tetragonal Li2ZnGeS4 (space group I-42m) was studied in HSE (remark: doubtful), where its hole eff. mass (directional harmonic avg.) equals 0.686 m0. N-Nb2O5 (space group C2/m) (+1% biaxial strain in the (001) plane) was studied in HISS, where its theoretical VBM–CBM gap equals 3.76 eV. Measurements on unstrained Nb2O5 (orthorhombic T-phase, Pbam) find a band gap of 3.42 eV (powder, UV-vis spectroscopy). Within PET-OMat-S (machine-learned potential), monoclinic Ba4AgP (space group P2/m) is found to have a lowest optical-branch frequency at the BZ center (negative for an imaginary mode) of 33.36 cm-1. Within r²SCAN, tetragonal Ni4Au5 (space group I4/mmm) (cell parameters taken from Pd4Au5) is found to have a density of states within about 0.2 eV of the Fermi energy of 1.165 states/eV per atom and a maximum site-projected spin moment of 0.728 Bohr magnetons.